compound & symmetry & theory & remark & result & measured \\
\hline
cubic IrSbTe & P213 & r²SCAN & - & pressure derivative of the band gap -16.5 meV/GPa; calculated volume deformation potential of the band gap aV 2.21 eV; calculated rate of change of the minimum vertical gap with the natural logarithm of volume 0.43 eV; bulk modulus B 134 GPa & - \\
monoclinic Bi2Te2O7 & C2/m & r²SCAN & - & pressure derivative of the band gap 66.4 meV/GPa; calculated volume deformation potential of the band gap aV -1.80 eV; calculated rate of change of the minimum vertical gap with the natural logarithm of volume -2.02 eV; bulk modulus B 27.1 GPa & - \\
Ag3AsS4 & P-43n & r²SCAN & - & pressure derivative of the band gap 17.0 meV/GPa; calculated volume deformation potential of the band gap aV -0.97 eV; calculated rate of change of the minimum vertical gap with the natural logarithm of volume -0.94 eV; bulk modulus B 56.8 GPa & - \\
Sr2Ti6O11N2 & Cm & r²SCAN & - & pressure derivative of the band gap -2.7 meV/GPa; calculated volume deformation potential of the band gap aV 0.37 eV; calculated rate of change of the minimum vertical gap with the natural logarithm of volume 0.21 eV; bulk modulus B 138 GPa & - \\
triclinic ordered Zr0.5Ti0.5O2 & P1 & r²SCAN & - & pressure derivative of the band gap 4.8 meV/GPa; calculated volume deformation potential of the band gap aV -0.88 eV; calculated rate of change of the minimum vertical gap with the natural logarithm of volume -0.79 eV; bulk modulus B 185 GPa & Zr0.5Ti0.5O2 (columbite-type (alpha-PbO2), disordered cations, Pbcn): bulk modulus = 144 GPa (ceramic, 300 K, high-pressure x-ray diffraction) \\
CdSc2Se4 & Fd-3m & r2SCAN+rVV10 & - & pressure derivative of the band gap -18.5 meV/GPa; calculated volume deformation potential of the band gap aV 1.23 eV; calculated rate of change of the minimum vertical gap with the natural logarithm of volume 1.23 eV; bulk modulus B 66.9 GPa & - \\
monoclinic Ba2GeTe2S2 & P21/m & r2SCAN+rVV10 & - & pressure derivative of the band gap -108 meV/GPa; calculated volume deformation potential of the band gap aV 3.43 eV; calculated rate of change of the minimum vertical gap with the natural logarithm of volume 1.47 eV; bulk modulus B 31.7 GPa & - \\
monoclinic gadolinium oxide (GdO2) & C2/m & r²SCAN & - & pressure derivative of the band gap 13.4 meV/GPa; calculated volume deformation potential of the band gap aV -2.00 eV; calculated rate of change of the minimum vertical gap with the natural logarithm of volume -3.84 eV; logarithmic derivative of the magnetic moment with respect to volume 0.02; bulk modulus B 149 GPa & - \\
ZnS & P3m1 & r²SCAN & - & pressure derivative of the band gap 58.7 meV/GPa; calculated volume deformation potential of the band gap aV -4.61 eV; calculated rate of change of the minimum vertical gap with the natural logarithm of volume -4.61 eV; bulk modulus B 78.6 GPa & ZnS (phase not stated): pressure slope of the gap = 63.5 meV/GPa (linear coefficient), bulk modulus = 77 GPa \\
rhombohedral Ba2BiTaO6 & - & r²SCAN & - & pressure derivative of the band gap -21.6 meV/GPa; calculated volume deformation potential of the band gap aV 2.94 eV; calculated rate of change of the minimum vertical gap with the natural logarithm of volume 2.95 eV; bulk modulus B 136 GPa & - \\
Lu2MnSe4 & Fd-3m & r2SCAN+rVV10 & - & pressure derivative of the band gap -43.9 meV/GPa; calculated volume deformation potential of the band gap aV 2.76 eV; calculated rate of change of the minimum vertical gap with the natural logarithm of volume 2.76 eV; logarithmic derivative of the magnetic moment with respect to volume 0.07; bulk modulus B 62.8 GPa & - \\
monoclinic Sr2BiSbO6 & P21/c & r²SCAN & - & pressure derivative of the band gap 18.0 meV/GPa; calculated volume deformation potential of the band gap aV -2.44 eV; calculated rate of change of the minimum vertical gap with the natural logarithm of volume -3.46 eV; bulk modulus B 135 GPa & - \\
tetragonal mercury cadmium zinc sulfide (Hg2CdZnS4) & I-42m & r²SCAN & - & pressure derivative of the band gap 33.3 meV/GPa; calculated volume deformation potential of the band gap aV -2.12 eV; calculated rate of change of the minimum vertical gap with the natural logarithm of volume -2.12 eV; bulk modulus B 63.7 GPa & - \\
monoclinic platinum gallium sulfide (PtGaS) & P21 & r²SCAN & - & pressure derivative of the band gap 6.2 meV/GPa; calculated volume deformation potential of the band gap aV -0.78 eV; calculated rate of change of the minimum vertical gap with the natural logarithm of volume -0.14 eV; bulk modulus B 127 GPa & - \\
orthorhombic yttrium manganese oxide (Y3MnO7) & C2221 & r2SCAN+U & - & pressure derivative of the band gap -2.8 meV/GPa; calculated volume deformation potential of the band gap aV 0.43 eV; calculated rate of change of the minimum vertical gap with the natural logarithm of volume 1.01 eV; logarithmic derivative of the magnetic moment with respect to volume 0.28; bulk modulus B 155 GPa & - \\
monoclinic Mn4SiO4(TeO3)Br2 & P21/m & r2SCAN+U+rVV10 & - & pressure derivative of the band gap -76.1 meV/GPa; calculated volume deformation potential of the band gap aV 4.50 eV; calculated rate of change of the minimum vertical gap with the natural logarithm of volume 4.58 eV; logarithmic derivative of the magnetic moment with respect to volume 0.05; bulk modulus B 59.1 GPa & - \\
rhombohedral calcium molybdenum fluoride (CaMoF6) & R-3 & r2SCAN+U & - & pressure derivative of the band gap 61.0 meV/GPa; calculated volume deformation potential of the band gap aV -0.22 eV; calculated rate of change of the minimum vertical gap with the natural logarithm of volume -0.19 eV; logarithmic derivative of the magnetic moment with respect to volume -0.01; bulk modulus B 3.6 GPa & - \\
rhombohedral rubidium holmium selenide (RbHoSe2) & R-3m & r2SCAN+rVV10 & 4f levels left out & pressure derivative of the band gap -56.0 meV/GPa; calculated volume deformation potential of the band gap aV 2.39 eV; calculated rate of change of the minimum vertical gap with the natural logarithm of volume 2.33 eV; bulk modulus B 42.8 GPa & - \\
tetragonal barium cobalt fluoride (Ba2CoF6) & I4/mmm & r2SCAN+U & - & pressure derivative of the band gap -17.0 meV/GPa; calculated volume deformation potential of the band gap aV 1.11 eV; calculated rate of change of the minimum vertical gap with the natural logarithm of volume 1.11 eV; logarithmic derivative of the magnetic moment with respect to volume 0.02; bulk modulus B 65.3 GPa & - \\
triclinic C11H11ClN2Sn & P-1 & r2SCAN+rVV10 & - & pressure derivative of the band gap -50.1 meV/GPa; calculated volume deformation potential of the band gap aV 0.54 eV; calculated rate of change of the minimum vertical gap with the natural logarithm of volume 0.46 eV; bulk modulus B 10.8 GPa & - \\
monoclinic tin vanadium oxide (SnV3O9) & Cc & r2SCAN+U & - & pressure derivative of the band gap -59.1 meV/GPa; calculated volume deformation potential of the band gap aV 2.26 eV; calculated rate of change of the minimum vertical gap with the natural logarithm of volume 1.93 eV; logarithmic derivative of the magnetic moment with respect to volume -0.05; bulk modulus B 38.3 GPa & - \\
trigonal copper gallium aluminum oxide (Cu2GaAlO4) & P-3m1 & r²SCAN & - & pressure derivative of the band gap 23.8 meV/GPa; calculated volume deformation potential of the band gap aV -4.13 eV; calculated rate of change of the minimum vertical gap with the natural logarithm of volume -5.19 eV; bulk modulus B 173 GPa & - \\
monoclinic thallium copper tantalum sulfide (Tl3Cu3Ta2S8) & C2 & r2SCAN+rVV10 & - & pressure derivative of the band gap -75.8 meV/GPa; calculated volume deformation potential of the band gap aV 1.79 eV; calculated rate of change of the minimum vertical gap with the natural logarithm of volume 1.78 eV; bulk modulus B 23.6 GPa & - \\
orthorhombic Sr2InSbS5 & Cmc21 & r2SCAN+rVV10 & - & pressure derivative of the band gap -5.5 meV/GPa; calculated volume deformation potential of the band gap aV 0.28 eV; calculated rate of change of the minimum vertical gap with the natural logarithm of volume -0.27 eV; bulk modulus B 50.3 GPa & - \\
GaCrTi3Se8 & R3m & r²SCAN & - & pressure derivative of the band gap -17.3 meV/GPa; calculated volume deformation potential of the band gap aV 0.97 eV; calculated rate of change of the minimum vertical gap with the natural logarithm of volume 0.74 eV; logarithmic derivative of the magnetic moment with respect to volume 0.50; bulk modulus B 56.3 GPa & - \\
orthorhombic barium yttrium oxide (BaY2O4) & Cmcm & r²SCAN & - & pressure derivative of the band gap -8.1 meV/GPa; calculated volume deformation potential of the band gap aV 0.99 eV; calculated rate of change of the minimum vertical gap with the natural logarithm of volume 0.94 eV; bulk modulus B 123 GPa & - \\
orthorhombic strontium calcium selenide (SrCa2Se3) & Immm & r2SCAN+rVV10 & - & pressure derivative of the band gap -44.9 meV/GPa; calculated volume deformation potential of the band gap aV 2.29 eV; calculated rate of change of the minimum vertical gap with the natural logarithm of volume 1.39 eV; bulk modulus B 51.1 GPa & - \\
Hg2O(NO3) & P21/c & r2SCAN+rVV10 & - & pressure derivative of the band gap -42.3 meV/GPa; calculated volume deformation potential of the band gap aV 1.59 eV; calculated rate of change of the minimum vertical gap with the natural logarithm of volume 1.59 eV; bulk modulus B 37.6 GPa & - \\
wurtzite-stannite Ag2HgSnS4 & - & r2SCAN+rVV10 & - & pressure derivative of the band gap 19.9 meV/GPa; calculated volume deformation potential of the band gap aV -1.16 eV; calculated rate of change of the minimum vertical gap with the natural logarithm of volume -1.16 eV; bulk modulus B 58.4 GPa & - \\
tetragonal gallium molybdenum oxide (GaMoO4) & I41md & r2SCAN+U & - & pressure derivative of the band gap -15.0 meV/GPa; calculated volume deformation potential of the band gap aV 3.31 eV; logarithmic derivative of the magnetic moment with respect to volume 0.51; bulk modulus B 221 GPa & - \\
tetragonal strontium gallium oxide (Sr3Ga2O6) & I4/mmm & r²SCAN & - & pressure derivative of the band gap 37.9 meV/GPa; calculated volume deformation potential of the band gap aV -4.76 eV; calculated rate of change of the minimum vertical gap with the natural logarithm of volume -5.03 eV; bulk modulus B 126 GPa & - \\
cubic IrAsTe & P213 & r²SCAN & - & pressure derivative of the band gap -15.1 meV/GPa; calculated volume deformation potential of the band gap aV 2.29 eV; bulk modulus B 152 GPa & - \\